In experiments on BaCuBi (P63/mmc) at ambient pressure, the volume is 30.43 Å³/atom (diffraction). When BaCuBi (P63/mmc) (at 1 GPa) is calculated with WC, the mean atomic volume is 29 A^3/atom.

We ran GFN1-xTB (tight binding) on c-BN (-0.8% biaxial strain in the (001) plane) and found that its strain energy Es is 2.015 meV atom⁻¹ and its half-trace of the in-plane stress tensor (compression negative) is -6.938 GPa.

We ran rev-vdW-DF2 on NbMo₂WTe₈ (Pm) and found that its mean atomic volume is 26 A^3/atom.

When Bi₄CoFeTb₁₂ (Pm) is calculated with PBE, the formation enthalpy is -0.4 eV per atom.

Measurements on WN (δ, WC-type, P-6m2) find a formation enthalpy of -24.5 kJ/mol (298 K). When WN (P6₃mc) is calculated with PET-MAD-S 1.6 (machine-learned potential), the formation enthalpy is -0.2 eV per atom.

We ran PBE+D3(BJ) on Bi3Te2O (P-3m1) and found that its formation enthalpy is -0.3 eV per atom.

We ran PBE+D3 on ordered In₀.₂₅Ga₀.₇₅P (Amm2) and found that its mean atomic volume is 22 A^3/atom.

We ran HSEsol on Au₃PTe₄ (I-42m) (on the lattice of Cu3PTe4) and found that its computed bandgap energy is 0.0 eV.

When TaCo6Ge6 (P6/mmm) is calculated with MACE-MPA-0 (machine-learned potential), the elastic constant C44 is 63.74 GPa, the isotropic Poisson ratio (VRH) is 0.319, the longitudinal acoustic velocity (polycrystalline average) is 5.650 km/s, the isotropic aggregate VS is 2.916 km/s and the Debye temperature derived from elastic moduli is 413.3 K.

We ran PBEsol on AgIn₂Au₃ (C2/m) and found that its average nearest-neighbor distance at the 8-coordinate Ag site is 2.988 Å.

When ordered Sn₀.₂₅Si₀.₇₅C (P3m1) (+3% biaxial strain in the (0001) plane) is calculated with PBEsol, the lattice strain Δd/d0 of the (0001) planes is -0.737 %.

We ran r2SCAN+rVV10 on ordered Mg₀.₂₅Zn₀.₇₅O (Pm) (remark: doubtful: it includes the strain energy of another functional's geometry) and found that its relative energy E_rel (reference: Cc ordering) is -0.193 meV atom⁻¹.

When a sheet of PtSnZr₂Se₈ (+1.6% uniaxial strain along a shortest lattice vector) is calculated with LDA, the strain energy Es is 1.153 meV atom⁻¹ and the σ2D (uniaxial, tensile positive) is 0.674 N/m.

When NbTa₂HfN₄ (Cmmm) is calculated with PET-MAD-S 1.6 (machine-learned potential), the modulus of rigidity (Hill average) is 89.87 GPa, the Young's modulus E in the Hill approximation is 241.8 GPa, the isotropic Poisson ratio (VRH) is 0.345, the longitudinal acoustic velocity (polycrystalline average) is 5.383 km/s, the isotropic aggregate VS is 2.617 km/s and the Debye temperature derived from elastic moduli is 394.8 K.

We ran SevenNet-0 (machine-learned potential) on Pt7PdGeSi7 (Pm) and found that its formation enthalpy is -0.6 eV per atom.

We ran PW91 on a sheet of Nb₃S₅Se (remark: doubtful: it includes the strain energy of another functional's geometry) and found that its formation enthalpy is -1.0 eV per atom.